Simulation summary

According to DFT-HSE06, Ca₂MgGe₂ (calcium magnesium germanide) (space group C2/m) has a computed VBM–CBM gap of 0.00 eV.
According to DFT-r2SCAN, BaRbPS₄ (space group Pnma) has a mass density of 3.17 g/cc, a formation energy with respect to competing phases of -33 meV per atom and a cohesive energy of 3.98 eV per atom.
At the r2SCAN+rVV10 level, Ba₂Ta₂O₇ (barium tantalum oxide) (space group Cmcm) shows a cell volume per atom of 14.5 Å³ per atom.
At the r2SCAN+rVV10 level, the (001) surface plane of In₃AgAs₂S₂ (space group P4̄m2) (remark: may be polar) shows a γ_surf of 0.96 J/m².
According to r2SCAN+rVV10, AcTiO₃ (actinium titanium oxide) (space group Pm3̄m) has a cell volume per atom of 12.6 Å³ per atom.
According to r2SCAN+rVV10, LaFeB (lanthanum iron boride) (space group P4/nmm) has a magnetic moment per atom of 0.00 μB/atom.
At the DFT-r2SCAN level, the (110) surface plane of YWN₂ (yttrium tungsten nitride) (space group Pnma) shows a γ_surf of 2.19 J/m².
According to DFT-HSE06, CePa₂O₇ (cerium protactinium oxide) (space group R3̄m) has a magnetic moment per atom of 0.00 μB/atom.
According to DFT-r2SCAN, Sc₂GeS₄ (space group Pnma) has a formation energy from the elements of -1.58 eV per atom.
At the DFT-r2SCAN level, Li3V6O16 (space group Pm) shows a computed VBM–CBM gap of 0.00 eV.
At the RPBE level, the (010) surface of Cu2CdSiTeS3 (space group Cm) (remark: on (010), next to Cd, Cu and S) shows a RPBE energy of H₂ fragments coadsorbed on neighboring sites of 0.43 eV.
According to DFT-r2SCAN, the (010) surface of Cd2SeS (space group Pna21) has a γ_surf of 0.37 J/m².
According to DFT-HSE06, Y₂Ti₃O₉ (yttrium titanium oxide) (space group Pmc2₁) has a computed VBM–CBM gap of 4.54 eV.
According to DFT-r2SCAN, tetrapalladium sulfide (space group P4̄2₁c) has an incompressibility of 157 GPa.
At the DFT-HSE06 level, PtSnS (platinum tin sulfide) (space group P2₁3) shows a cell volume per atom of 19.2 Å³ per atom.
At the r2SCAN+rVV10 level, Hf3Te4 (space group C2/m) shows a weighted surface energy γ̄ (Wulff shape) of 0.633 J/m², a fraction of the Wulff shape covered by the predominant {hkl} family of 45 %, an equilibrium crystal shape (ECS) flatness of 1.77, an elongation of the Wulff shape of 1.12, a Wulff shape sphericity Ψ of 0.83 and a formation energy of a 5 nm nanoparticle of -0.719 eV per atom.
At the DFT-r2SCAN level, the (010) surface plane of Hf₃Fe₂Si₃ (hafnium iron silicide) (space group Cmcm) shows an oxygen adsorption energy calculated with the r²SCAN functional of -1.888 eV.
According to DFT-r2SCAN, the (101) surface plane of Al₂GeTe (space group I4̄2d) (remark: may be polar) has a γ_surf of 0.79 J/m².
At the DFT-r2SCAN level, GdZnSn₂ intermetallic (space group P4/nmm) shows a modulus of rigidity (G) of 38 GPa and a tensile modulus of 95 GPa.
According to r2SCAN+rVV10, La₂Ni₂Ag intermetallic (space group Cmmm) has a mass density of 7.76 g/cc, a formation energy with respect to competing phases of -7 meV per atom, a cohesive energy of 4.57 eV per atom and a D(EF) of 0.78 per eV per atom.
According to DFT-HSE06, olivine-type GaYCaO₄ (space group Pnma) has a cell volume per atom of 14.1 Å³ per atom.
At the DFT-PBEsol level, C54 titanium digermanide (compare: mixture) shows a V0 (PBEsol) of 15.49 Å³ per atom and a PBEsol formation enthalpy ΔHf at 0 K of -0.519 eV per atom. Experiment gives it a volume of 15.97 Å³/atom (diffraction).
At the DFT-r2SCAN level, the (10-1) surface of Li4CoSbO6 (space group C2) shows an adsorption energy of intact H₂O (r²SCAN) of -0.78 eV.
According to HSE06 with spin-orbit coupling where it matters, at 300 K, InAsSe (space group Pnma) has a HSE06 hole DOS mass of 1.18 m₀.
According to DFT-r2SCAN, Ba24W7O42(SO6) (space group Fm-3m) has a magnetic moment per atom of 0.00 μB/atom.
According to DFT-r2SCAN, Ga2Sn2S5 (space group Pna21) has a formation energy from the elements of -0.69 eV per atom.
According to DFT-HSE06, RbInTe₂ (rubidium indium telluride) (space group I4/mcm) has a magnetic moment per atom of 0.00 μB/atom.
According to DFT-r2SCAN, CsCuO₂ (cesium copper oxide) (space group Cmcm) has a formation energy from the elements of -1.14 eV per atom.
According to DFT-r2SCAN, Pa₅Sc₃ intermetallic (space group P4/mmm) has a cell volume per atom of 24.8 Å³ per atom.
According to DFT-HSE06, pyrochlore lutetium pyrogermanate has a computed minimum vertical gap between the valence and conduction bands of 5.59 eV.
At the r2SCAN+rVV10 level, BaPd₂Sb₂ (barium palladium antimonide) (space group I4/mmm) shows a mass density of 8.02 g/cc, a formation energy with respect to competing phases of 12 meV per atom, a cohesive energy of 4.20 eV per atom and a D(EF) of 0.39 per eV per atom.
According to an optimally tuned hybrid with spin-orbit coupling, chalcopyrite silver aluminum selenide has a computed VBM–CBM gap of 2.91 eV. In experiments on it, the band gap is 2.55 eV.